Simulation summary

Task: estimate the N12 result for hexagonal Ta₃S₄ (P6₃/m).
Answer: theoretical electronic band gap 0.0 eV

Q: What does evGW0@r²SCAN give for antifluorite Li₂O(110) surface (8.1 Å film) (remark: doubtful)?
A: The theoretical electronic band gap is 6.6 eV.
Experimentally, bulk Li2O (Fm-3m) has a band gap of 8.0 eV.